First-principles data

With RS-DDH, we obtain for SnS2 [R-3m] (remark: doubtful: the k-mesh, or the interpolation on it, may be too coarse) a calculated Eg of 2.65 eV. When SnS2 (hexagonal, P-3m1) is measured, the band gap is 2.22 eV (300 K).

Calculations on Ru5Ni2Ge4 [P3m1, no. 156] with DFT (r2SCAN) yield a calculated Eg of 0.00 eV.

Calculations on Ba2SrUO6 [Fm-3m, no. 225] with hybrid DFT (HSE06) yield a calculated Eg of 4.29 eV.

With hybrid DFT (HSE06), we obtain for Fe2Mn [C2/m, no. 12] (+1.5% uniaxial strain along [010]) a calculated Eg of 0.00 eV.

Calculations on SnSTe [Cm, no. 8] with hybrid DFT (HSE06) yield a calculated Eg of 0.00 eV.

Calculations on AgAsF4 [Pmn21] with HSE06@PBE yield a calculated Eg of 4.05 eV.

With WC, we obtain for Sr2AgBi [P4/mmm, no. 123] (P4/mmm order with 33% unlike pairs) a calculated Eg of 0.00 eV.

With evGW0@r2SCAN, we obtain for O [Pnnm, no. 58] a calculated Eg of 8.28 eV.

Calculations on ordered Mg0.125Zn0.875Se [I-42m, no. 121] with PBE0-1/3 yield a calculated Eg of 3.70 eV.

Calculations on Mn2As2O7 [C2/m, no. 12] (spins ferromagnetic) with M11 yield a calculated Eg of 9.17 eV.

With MS-PBEl, we obtain for B2 VRu [Pm-3m, no. 221] (at 12 GPa) a calculated Eg of 0.00 eV. In experiments on VRu (CsCl type, Pm-3m) at ambient pressure, the band gap is 0 eV (a metal, no gap).

With hybrid DFT (HSE06), we obtain for Al4NP2Sb [Amm2, no. 38] a calculated Eg of 0.00 eV.

With DFT (LDA), we obtain for RbBrI6 [R-3m, no. 166] a calculated Eg of 0.48 eV.

Calculations on Ag8Cu [P-3m1] with hybrid DFT (HSE06) yield a calculated Eg of 0.00 eV.

With DFT (r2SCAN), we obtain for Cr5B3 [I4/mcm, no. 140] (+0.75% biaxial strain in the (001) plane) a calculated Eg of 0.00 eV. In the lab, unstrained Cr5B3 (I4/mcm) shows a band gap of 0 eV (metallic, no gap).

Calculations on β-Pt2Si with DFT (PBEsol) yield a calculated Eg of 0.00 eV.

Calculations on CsH5P2O8 [P-1, no. 2] with GW (G0W0 from r2SCAN) yield a calculated Eg of 8.95 eV.

Calculations on PbZn7O8 [P3m1] (+4.5% biaxial strain in the (0001) plane, other dimensions held) with DFT (PBEsol) yield a calculated Eg of 0.92 eV.

With rVV10, we obtain for delta-GaSe a calculated Eg of 0.34 eV. Measurements on GaSe (P63mc) find a band gap of 3.0 eV (film, 2 layers, 77 K, scanning tunnelling spectroscopy).

Calculations on Ta4SnC2As [P-6m2, no. 187] (+1.6% biaxial strain in the (0001) plane) with hybrid DFT (HSE06) yield a calculated Eg of 0.00 eV.

With hybrid DFT (HSE06), we obtain for Zn6InO8 [Fm-3m] a calculated Eg of 0.00 eV.

Calculations on ordered SnTaS0.5Se3.5 [P3m1, no. 156] (+1.6% biaxial strain in the (0001) plane) with MS0 yield a calculated Eg of 0.00 eV.

Calculations on HfO2 [Pbcn, no. 60] (+1.5% uniaxial strain along [001], other dimensions held) with DFT (PBEsol) yield a calculated Eg of 4.64 eV. When unstrained HfO2 (monoclinic, P21/c) is measured, the band gap is 5.54 eV (single crystal, optical measurement quoted from earlier work).

With hybrid DFT (HSE06), we obtain for CaTiIrAl [P4/nmm] a calculated Eg of 0.00 eV.